formula & symmetry & system & method & V/N [A^3/atom] & lab value \\
\hline
NaCl-type CdSe & - & initial structure: rock salt & PBE+D3(BJ) & 22.6 & CdSe (P63mc): volume = 28.05 Å³/atom (diffraction) \\
Ca3SbPO8 & R3m & - & MACE-MPA-0 (machine-learned potential) & 13.6 & - \\
stannite-type SnZnAg2S4 & - & - & optB88-vdW & 23.9 & - \\
In3Sc2N5 & R-3m & - & PET-OMAD-S+D3(BJ) (machine-learned potential) & 11.7 & - \\
Ge3Si5 & Cm & +3% biaxial strain in the (100) plane & DFT-PBEsol & 22.9 & - \\
Al2Ru & I4/mmm & - & DFT-PBEsol & 13.7 & - \\
SnHfS4 & P2/m & - & PBE+D3(BJ) & 22.2 & - \\
Co9NbTa2 & P4/mmm & external pressure of 5 GPa & DFT-PBE & 11.7 & - \\
Al3NPAs & P3m1 & - & DFT-PBE & 18.2 & - \\
GaIr3 & Pm-3m & - & DFT-r2SCAN & 14.3 & - \\
RhCu2Al6 & C2/m & - & DFT-PBE & 16.6 & - \\
hcp Cu & - & (0001) in-plane biaxial strain of +2% & DFT-PBEsol & 11.6 & unstrained Cu (Fm-3m): volume = 11.58 Å³/atom (diffraction) \\
TiHfSrBaO6 & P4/nmm & (001) in-plane biaxial strain of -2.25% & CHGNet 0.3.0 (machine-learned potential) & 13.3 & - \\
Al6MoTi & P4/mmm & uniaxial strain ε = -1% along [001] & DFT-PBE & 15.3 & - \\
PbSe & Pm-3m & - & DFT (LDA) & 24.6 & PbSe (Fm-3m): volume = 28.45 Å³/atom (120 K, diffraction) \\
PtZrSi2 & Pmc2_1 & uniaxial strain ε = +2% along [010] & PET-OMAD-S (machine-learned potential) & 16.3 & - \\
ZrSiGe2 & P3m1 & - & DFT-PBE & 25.4 & - \\
rock-salt InAs & Fm-3m & - & PET-MAD-S 1.6 (machine-learned potential) & 23.0 & InAs (F-43m): volume = 27.79 Å³/atom (diffraction) \\
Al3N2P & P3m1 & - & vdW-DF-cx & 13.5 & - \\
Sn2NiPdCu4 & Pmm2 & (001) in-plane biaxial strain of -1% & DFT-r2SCAN & 14.0 & - \\
rock-salt SnSb & Fm-3m & - & DFT (LDA) & 27.6 & volume = 28.79 Å³/atom (diffraction) \\
LaRh2InSb & I4mm & - & MACE-MPA-0 (machine-learned potential) & 22.6 & - \\
ordered Mg0.5Zn0.5Se & P6_3mc & - & DFT-PBE & 25.3 & - \\
SnZrSe4 & P-3m1 & - & r²SCAN+D3(BJ) & 25.9 & - \\
Ga4Se3S & P3m1 & - & rev-vdW-DF2 & 24.1 & - \\
Nb6AsP5 & Cm & uniaxial strain ε = -1% along [001] & PET-MAD-S 1.6 (machine-learned potential) & 16.2 & - \\
Ga3Al2N5 & I-4m2 & - & PET-MAD-S 1.6 (machine-learned potential) & 11.0 & - \\
Sn2ScKO6 & Amm2 & - & DFT-PBEsol & 13.3 & - \\
rhombohedral AlBiO3 & - & - & DFT-PBEsol & 11.1 & - \\
B2 W0.5Mo0.5 & - & - & DFT (LDA) & 15.3 & - \\
ordered Sn0.5Si0.5C & P6_3mc & - & DFT-PBEsol & 13.1 & - \\
ordered Mg0.5Cd0.5S & R3m & - & PET-MAD-S 1.6 (machine-learned potential) & 24.0 & - \\